Computed values

D019 WCo3 (P63/mmc), Bi substituting for Co, 1 in 18 by r2SCAN meta-GGA → lattice constant a 5.142 Å, lattice constant c 4.195 Å, mean distance from the doped site to its 12 nearest neighbours 2.678 Å, change in volume per atom 5.221 %
2H-BaNiO3 (P63/mmc, No. 194), Be-on-Ni substitution (BeNi), 1 in 6 by r2SCAN meta-GGA → lattice constant a 5.683 Å, lattice constant c 4.680 Å, change in volume per atom -0.953 %
Na3SbO4 (P4122, No. 91) by HSE06 hybrid DFT (remark: doubtful) → hole mass (harmonic mean over directions) 7.437 m_e
Cd4Hg3ZnS8 (Pm, No. 6) by r2SCAN meta-GGA → formation energy -0.61 eV/atom
Cu8Ge (I4/mmm, No. 139) by r2SCAN meta-GGA → lattice constant a 7.610 Å, lattice constant c 3.679 Å, density 9.056 g/cm³, mean distance to the nearest neighbour 2.520 Å, shortest distance between two atoms 2.505 Å
Sc4AgZn (P4/mmm), (110) surface, 9.2 Å film by BLYP → calculated band gap 0.00 eV
Sc2O (I41/amd, No. 141), (001) facet, 12.0 Å film by r2SCAN+D3(BJ)-ATM → density of states within about 0.2 eV of the Fermi level 0.710 states/eV per atom
Co2InSn2Pb (Cmmm) by HSE06 hybrid DFT → calculated band gap 0.00 eV
LuHf2In5 (Cmmm, No. 65) by OFR2 → density of states within about 0.4 eV of the Fermi level 0.604 states/eV per atom
Ga2TeS4 (C2/m, No. 12) by HSE06+D3(BJ) → calculated band gap 2.19 eV
Co4Pd2Ni (R3m) by PBEsol+DMFT → largest lasting moment of a d shell in the paramagnet 1.506 μB, largest instantaneous moment of a d shell 1.846 μB
MgV2O4 (P3m1, No. 156) by DFT-LDA → density of states within about 0.4 eV of the Fermi level 0.677 states/eV per atom, spin polarisation near the Fermi level 58.07 %, largest spin moment on one atom 1.429 μB [expt.: MgV2O4 (tetragonally distorted spinel, I-4m2): ordered moment = 0.47 μB (for V, neutron diffraction)]
Zn4RuO6 (R-3c, No. 167) by GGA-PBEsol → magnetic moment 0.18 μB/atom
chalcopyrite CuAlSe2, Ru-on-Cu substitution (RuCu), 1 in 8 by GGA-PBEsol → net spin moment of the cell 3 μB, largest spin moment on one atom 1.702 μB
CaNiCN (P4/nmm, No. 129), (100) facet, 8.6 Å film by DFT-LDA (remark: doubtful: it includes the strain energy of another functional's geometry) → surface energy 1.72 J/m2
MnAu5Cu (P4/mmm, No. 123), neutral C interstitial (C(i)), 28-atom cell by r2SCAN meta-GGA → density of states within about 0.4 eV of the Fermi level 0.312 states/eV per atom, spin polarisation near the Fermi level -3.08 %, net spin moment of the cell 17.37 μB, largest spin moment on one atom 4.436 μB
Li3Al2GaO6 (Cm) by r2SCAN meta-GGA → electron effective mass 0.41 m_e
SrGa2O4 (I-42d, No. 122), neutral vacancy on the Sr sublattice (VSr), 28-atom cell, from the pure elements by r2SCAN+D3(BJ) → formation energy 9.88 eV
Zr5RuFe4 (P4/mmm) by GGA-PBEsol → volume 15.6 Å³/atom
4Hc-TaSe2 (P63mc) by optB88-vdW → density of states within about 0.4 eV of the Fermi level 0.671 states/eV per atom
Ta4AlC3 (P63/mmc, No. 194), Ge-on-C substitution (GeC) (site 1 of 2), 4.17% Ge by HSE06 hybrid DFT → density of states within about 0.4 eV of the Fermi level 0.266 states/eV per atom
Cu2MoCl6 (R3, No. 146) by rVV10 → magnetic moment 0.22 μB/atom
RuRhNiAl3 (P4mm, No. 99), Pb-on-Al substitution (PbAl) (next to 6 Al, 4 Ni and 4 Ru), 16.7% Pb by r2SCAN meta-GGA → lattice constant a 3.033 Å, lattice constant c 8.868 Å, mean distance from the doped site to its 14 nearest neighbours 2.814 Å, change in volume per atom 6.429 %
trirutile Ta2VO6, Lu-on-Ta substitution (Lu(Ta)), 1 in 8 by GGA-PBEsol (remark: not the ground state) → net spin moment of the cell 10 μB, largest spin moment on one atom 1.757 μB
BaMgBiH (P4/nmm, No. 129) by r2SCAN meta-GGA → hole mass (harmonic mean over directions) 0.300 m_e
TaRh2Al (P4/mmm, No. 123) by GGA-PBEsol → bulk modulus 237 GPa
Nb2CrCo (P4/mmm, No. 123) by r2SCAN meta-GGA (remark: doubtful: a missing or small moment may come from starting with too little spin, or none) → density of states within about 0.4 eV of the Fermi level 0.913 states/eV per atom, shear modulus (Hill average) 60.33 GPa, Young's modulus (Hill average) 165.7 GPa, elastic constant C11 343.6 GPa, elastic constant C12 172.4 GPa, elastic constant C13 143.8 GPa
BaCu3O4 (Cmmm), Gd substituting for Ba, 1 in 4 by r2SCAN meta-GGA (remark: doubtful) → net spin moment of the cell 11.09 μB
VPt3 (Pm-3m) by HSE12s → density of states within about 0.4 eV of the Fermi level 0.417 states/eV per atom, spin polarisation near the Fermi level 27.39 %, largest spin moment on one atom 1.961 μB [expt.: VPt3 (phase not stated): ordered moment = 1 μB (for V, 1.7 K, atomically ordered)]
Ba8CaSe3Te6 (P31m, No. 157) by PET-MAD-S 1.6 (machine-learned potential) → formation energy -2.21 eV/atom
MgPt2Si2 (C2/m, No. 12) by GGA-PBEsol → density of states within about 0.4 eV of the Fermi level 0.280 states/eV per atom
SrMnNiGe2 (I-4m2, No. 119), (100) facet, 4.1 Å film by r2SCAN meta-GGA → surface energy 1.07 J/m2